First-principles data

| Crystal | Symmetry | Case | experiment | Method | Result |
|---|---|---|---|---|---|
| LuVNO | P4/mmm | +1.5% biaxial strain in the (001) plane | - | hybrid DFT (HSE06) | mean atomic volume 12.2 A^3/atom |
| ScSb$_3$Se$_4$Te$_2$ | - | ultrathin sheet, +2% in-plane uniaxial strain perpendicular to the shortest lattice vector | - | DFT (r2SCAN) | hole effective mass m$_h$* harmonically averaged over directions 0.597 m₀; E(ε) − E(0) 1.933 meV per atom; uniaxial stress (tension positive) 1.095 N/m |
| rhombohedral titanium(IV) selenide | R-3m | - | - | rev-vdW-DF2 | density of states N(E) averaged over approximately E$_F$ ± 0.2 eV 0.314 states/eV per atom; mean Fermi velocity ⟨v$_F$⟩ 3.911 10⁵ m/s |
| tetragonal intermetallic Ta$_4$PdCu | P4/mmm | - | - | DFT (r2SCAN) | theoretical density 15.05 g/cm³; ⟨d$_{NN}$⟩ 2.789 Å; lattice parameter a 2.794 Å; c 12.63 Å; average Ta-site bond length (13 nearest neighbors) 2.960 Å |
| tetragonal AlKSiO$_4$ | I-4 | - | AlKSiO4 (P63): volume = 14.32 Å³/atom (diffraction) | DFT (r2SCAN) | mean atomic volume 15.4 A^3/atom |
| trigonal Mg$_6$Ca$_3$Sb$_2$PAs$_3$ | P31m | - | - | sX-LDA | theoretical bandgap 1.42 eV |
| rhombohedral Mo$_2$ZnC (molybdenum zinc carbide) | R-3m | - | - | PET-OMAD-S (machine-learned potential) | second-order elastic constant C$_{44}$ 63.67 GPa; ν$_{VRH}$ 0.316; longitudinal acoustic velocity (polycrystalline average) 5.588 km s⁻¹; aggregate shear-wave velocity V$_S$ 2.900 km s⁻¹; elastic-constant Debye temperature T$_D$ 410.6 K |
| tetragonal Cd$_2$Pb$_2$SeTe$_3$ | I4/mmm | - | - | PET-MAD-S 1.6 (machine-learned potential) | second-order elastic constant C$_{44}$ 14.94 GPa; ν$_{VRH}$ 0.275; longitudinal acoustic velocity (polycrystalline average) 3.161 km s⁻¹; aggregate shear-wave velocity V$_S$ 1.761 km s⁻¹; elastic-constant Debye temperature T$_D$ 186.9 K |